{"formula": "V5Se4", "sg": "I4/m, No. 87", "xc": "PBEsol", "V/N [Å^3/atom]": 15.4}
{"formula": "SnSc5Se4", "sg": "I4/m, No. 87", "xc": "PBEsol", "V/N [Å^3/atom]": 20.7}
{"formula": "WNi5Al4", "sg": "P4/mmm", "case": "-1.5% biaxial strain in the (001) plane", "xc": "r2SCAN", "V/N [Å^3/atom]": 11.8}
{"formula": "PtCo3Fe", "sg": "P21/m, No. 11", "case": "4 GPa", "xc": "PBEsol", "V/N [Å^3/atom]": 11.5}
{"formula": "Mg6OsS6O2", "sg": "I4/mmm", "xc": "PBEsol", "V/N [Å^3/atom]": 16.6}
{"formula": "Al3AgCu3", "sg": "P1, No. 1", "case": "ordered, space group P1, 50% unlike pairs", "xc": "EAM (force field)", "V/N [Å^3/atom]": 15.0}
{"formula": "MnIr4", "sg": "C2/m, No. 12", "xc": "PET-OMat-S (machine-learned potential)", "V/N [Å^3/atom]": 14.1}
{"formula": "Cd3PbS3Se", "sg": "P4/mmm", "xc": "TM", "V/N [Å^3/atom]": 22.2}
{"formula": "Ga2CdZnBa", "sg": "Imm2, No. 44", "xc": "PET-OMAD-S (machine-learned potential)", "V/N [Å^3/atom]": 22.7}
{"formula": "ordered TlO3Br0.5Cl0.5", "sg": "R3m, No. 160", "xc": "r²SCAN0+SOC", "remark": "doubtful: it relaxed to a cell whose proportions differ from the given one's by over 8%", "V/N [Å^3/atom]": 17.5}
{"formula": "Al2Se3S2", "sg": "Cm, No. 8", "case": "uniaxial strain ε = -1% along [010]", "xc": "PET-OMAD-S+D3(BJ) (machine-learned potential)", "V/N [Å^3/atom]": 20.6}
{"formula": "InZnGeAs3", "sg": "Cm, No. 8", "case": "+3% (001) biaxial strain", "xc": "r2SCAN", "V/N [Å^3/atom]": 25.4}
{"formula": "RhLaSi2", "sg": "Cmcm, No. 63", "case": "uniaxial strain ε = -1% along [010]", "xc": "r2SCAN", "V/N [Å^3/atom]": 19.3}
{"formula": "anti-ThCr2Si2-type BiGd2O2", "case": "-2% (001) biaxial strain", "xc": "r2SCAN", "V/N [Å^3/atom]": 20.3}
{"formula": "CdGeN2 (cadmium germanium nitride)", "sg": "R-3m, No. 166", "xc": "MACE-MPA-0 (machine-learned potential)", "V/N [Å^3/atom]": 16.7}
{"formula": "VNiSb2", "sg": "P63/mmc, No. 194", "xc": "PBEsol", "V/N [Å^3/atom]": 17.9}
{"formula": "ordered Sc2In0.5Al0.25Ga0.25", "sg": "Imm2, No. 44", "case": "+4.5% (100) biaxial strain", "xc": "r2SCAN", "V/N [Å^3/atom]": 23.1}
{"formula": "ordered Ca2IrNiAl0.5Ga0.5", "sg": "C2, No. 5", "xc": "PBEsol", "V/N [Å^3/atom]": 19.4}
{"formula": "Hf2RuNiBi2", "sg": "I-42d", "xc": "SevenNet-0 (machine-learned potential)", "V/N [Å^3/atom]": 21.4}
{"formula": "chalcopyrite CuBSe2", "sg": "I-42d", "case": "+1% biaxial strain in the (100) plane", "xc": "HSE06", "V/N [Å^3/atom]": 17.1}
{"formula": "Pb5ZnSe6", "sg": "C2/m", "case": "+1% uniaxial strain along [001]", "xc": "r2SCAN", "V/N [Å^3/atom]": 28.3}
{"formula": "Mn2Na3SbO6", "sg": "C2/m, No. 12", "xc": "r2SCAN", "V/N [Å^3/atom]": 11.6, "lab value": "volume = 11.72 Å³/atom (298 K, diffraction)"}
{"formula": "C3H12AlN", "sg": "R3m, No. 160", "case": "3 GPa", "xc": "HSE06+D3", "V/N [Å^3/atom]": 7.8}
{"formula": "InCaF6", "sg": "Fm-3m, No. 225", "case": "-3% (001) biaxial strain", "xc": "MACE-MPA-0 (machine-learned potential)", "V/N [Å^3/atom]": 20.9}